Simulation summary

1. triclinic Ba3P4O13 in P1: HSE06 calculated direct band gap 7.14 eV, calculated band-gap energy (incl. SOC) 7.14 eV
2. orthorhombic BaGa4O7 in Pmn21: HSE06 calculated direct band gap 4.58 eV, calculated band-gap energy (incl. SOC) 4.58 eV
3. tetragonal SrBi2Ta2O9: HSE06 calculated direct band gap 4.12 eV, calculated band-gap energy (incl. SOC) 3.16 eV, calculated smallest same-k valence-to-conduction gap with SOC 3.56 eV; vs measured: SrBi2Ta2O9 (Cmc21): band gap = 3.94 eV (photoconductivity)
4. C14H15ClCuN2O7 in P-1: r2SCAN+rVV10 calculated direct band gap 1.71 eV
5. monoclinic LiBi3S5 in C2/m: HSE06 calculated direct band gap 1.77 eV, calculated band-gap energy (incl. SOC) 1.02 eV, calculated smallest same-k valence-to-conduction gap with SOC 1.02 eV
6. cubic Fr2KLuI6 in Fm-3m: HSE06 calculated direct band gap 4.57 eV, calculated band-gap energy (incl. SOC) 4.32 eV, calculated smallest same-k valence-to-conduction gap with SOC 4.32 eV
7. tetragonal Li2AgVSe4 in I-4: HSE06 calculated direct band gap 1.84 eV, calculated band-gap energy (incl. SOC) 1.35 eV
8. ZnNiTiO4 in P4122: HSE06 calculated direct band gap 3.97 eV
9. monoclinic Rb3Ce2TmS6 in C2/m: r2SCAN+rVV10 (remark: 4f levels left out) calculated direct band gap 0.87 eV
10. monoclinic KSi2O4(OH) in C2/m: HSE06 calculated direct band gap 6.72 eV, calculated band-gap energy (incl. SOC) 6.63 eV
11. monoclinic CsK3Ag2P2 in Pm: r2SCAN+rVV10 calculated direct band gap 1.34 eV
12. monoclinic TlRuH2F8 in C2/m: HSE06 calculated direct band gap 2.70 eV
13. trigonal CsAg3SeS in P3m1: r2SCAN+rVV10 calculated direct band gap 2.50 eV
14. monoclinic BaScO(AsO4) in C2/c: HSE06 calculated direct band gap 4.82 eV, calculated band-gap energy (incl. SOC) 4.79 eV
15. monoclinic C11H11N3 in C2: HSE06 calculated direct band gap 2.85 eV, calculated band-gap energy (incl. SOC) 2.82 eV
16. tetragonal ZnF2 in P42/nmc: HSE06 calculated direct band gap 6.56 eV, calculated band-gap energy (incl. SOC) 6.31 eV; vs measured: ZnF2 (P42/mnm): band gap = 7.0 eV
17. cubic Ra2MnThO6 in Fm-3m: r2SCAN+U calculated direct band gap 2.74 eV, calculated band-gap energy (incl. SOC) 2.49 eV
18. monoclinic Rh2Te2IBr in Cm: HSE06 calculated direct band gap 1.24 eV, calculated band-gap energy (incl. SOC) 1.05 eV, calculated smallest same-k valence-to-conduction gap with SOC 1.09 eV
19. orthorhombic BaTi3Nb4O17 in Cmcm: HSE06 calculated direct band gap 3.99 eV, calculated band-gap energy (incl. SOC) 3.84 eV
20. monoclinic K3NdAc2Te6 in C2/m: HSE06 (remark: 4f levels left out) calculated direct band gap 2.41 eV, calculated band-gap energy (incl. SOC) 2.00 eV, calculated smallest same-k valence-to-conduction gap with SOC 2.13 eV
21. monoclinic RbAgZn2Cl6 in C2/c: HSE06 calculated direct band gap 4.61 eV, calculated band-gap energy (incl. SOC) 4.53 eV
22. Pb2HgCl4 in C2/m: HSE06 calculated direct band gap 2.32 eV, calculated band-gap energy (incl. SOC) 2.02 eV, calculated smallest same-k valence-to-conduction gap with SOC 2.02 eV
23. triclinic C14H18O2 in P-1: r2SCAN+rVV10 calculated direct band gap 3.81 eV
24. monoclinic MnV2O6 in C2/m: HSE06 calculated direct band gap 2.58 eV; vs measured: smallest direct gap = 1.44 eV (powder, diffuse reflectance)
25. MgV5O10 in P1: HSE06 calculated direct band gap 1.47 eV
26. Y2CuGe2O8 in Cm: r2SCAN calculated direct band gap 1.71 eV
27. monoclinic V2O3 in C2/c: HSE06 calculated direct band gap 2.21 eV; vs measured: optical gap = 0.66 eV (monoclinic, low-temperature insulating phase)
28. tetragonal Li2CaCeF8 in I-4: HSE06 calculated direct band gap 4.81 eV, calculated band-gap energy (incl. SOC) 4.65 eV, calculated smallest same-k valence-to-conduction gap with SOC 4.65 eV
29. Rb2SiSe3 in C2/m: r2SCAN+rVV10 calculated direct band gap 2.46 eV
30. Cs2LiPuCl6 in Fm-3m: HSE06 calculated direct band gap 3.73 eV
31. monoclinic Na2LaAcTe4 in P2/m: r2SCAN+rVV10 calculated direct band gap 1.85 eV, calculated band-gap energy (incl. SOC) 1.61 eV
32. monoclinic Cs2RbTlCl4 in P2/m: HSE06 calculated direct band gap 5.10 eV, calculated band-gap energy (incl. SOC) 4.72 eV, calculated smallest same-k valence-to-conduction gap with SOC 4.85 eV